Ca4NiO5 (space group R-3m); r2SCAN+U; volume per atom 12.7 A^3/atom
Sr2ScO3Cl (space group C2/m, monoclinic); r2SCAN+rVV10; incompressibility 85 GPa
ordered Mg2Ge0.25Si0.75O4 (space group Pm, monoclinic); r²SCAN; mass per unit volume 3.44 g/cm^3; decomposition energy (negative if stable) 7 meV/atom; cohesive energy (E_coh) 5.70 eV atom⁻¹
CuFeO2 (space group I213, cubic); HSE06; volume per atom 16.8 A^3/atom; vs lab value: CuFeO2 (R-3m): volume = 11.41 Å³/atom (diffraction)
AlV2O4 (space group I41md, tetragonal); HSE06; E_f -2.87 eV atom⁻¹
Li2Ba2Mn6P4OSe2 (space group I4/mmm, tetragonal); HSE06; calculated smallest valence-to-conduction band separation at the same k-point 1.26 eV
ZrCoNi2P (space group Pmm2, orthorhombic); r2SCAN+rVV10; volume per atom 13.0 A^3/atom
Ga2C2ON4 (space group P1, triclinic); r2SCAN+rVV10; magnetic moment per atom 0.00 μB/atom